First-principles data

Ti₂Fe₂BaO₈ [C2/m] by r2SCAN+U → magnetization M 0.00 Bohr magnetons per atom
LiNaGeS₃ [P3₁] by r2SCAN+rVV10 → formation energy per atom -0.97 eV/atom
Ga₃Fe₃Y₂Se₁₂ [P6₃] by r2SCAN meta-GGA → formation energy per atom -0.87 eV/atom
Ni₂NaO₄ [P2/m] by r2SCAN meta-GGA (remark: the magnetic order is undecided) → magnetization M 0.14 Bohr magnetons per atom
Al₃Pd₂La [Cmcm] by r2SCAN meta-GGA → cell volume per atom 19.0 A^3/atom; vs measured: Al3Pd2La (P6/mmm): volume = 18.51 Å³/atom (diffraction)
PdRb₂Br₄ [C2/m] by HSE06 hybrid DFT → calculated bandgap energy 2.83 eV
PtCo₄P [P3m1] by r2SCAN meta-GGA → ρ 10.94 g/cc, decomposition energy ΔE_d (compound minus competing phases) 226 meV/atom, cohesion energy 4.73 eV/atom, electronic DOS g(E_F) 0.75 per eV per atom
MnCoRhGa [F-43m] by r2SCAN meta-GGA → ρ 9.25 g/cc, cohesion energy 4.50 eV/atom, electronic DOS g(E_F) 0.27 per eV per atom
ZnNb [Pm-3m] by r2SCAN meta-GGA → cell volume per atom 15.9 A^3/atom
Pd₂BaH [Fd-3m] by r2SCAN meta-GGA → cell volume per atom 18.1 A^3/atom
monoclinic double perovskite HfMgLa₂O₆ by DFT (PBE) → ρ 7.12 g/cc, decomposition energy ΔE_d (compound minus competing phases) 14 meV/atom, cohesion energy 6.83 eV/atom
Co₃Tl₈Cl₁₄ [Ima2] by r2SCAN+U+rVV10 → cell volume per atom 28.8 A^3/atom
Ga3AlO6 [Cm] by r2SCAN meta-GGA → ρ 5.42 g/cc, decomposition energy ΔE_d (compound minus competing phases) 5 meV/atom, cohesion energy 5.30 eV/atom
AgRbPO₄ [Pccm] by r2SCAN meta-GGA → ρ 3.72 g/cc, cohesion energy 4.39 eV/atom
Cu₇NiLi₄Si₄ [P-43m] by derived from the RPA on formation and cohesion (on PBEsol's orbitals) → E_form(RPA) normalised by the number of Li atoms -0.93 eV
molybdite (MoO₃) by HSE06 hybrid DFT → calculated bandgap energy 3.28 eV; vs measured: band gap = 2.9 eV (crystalline)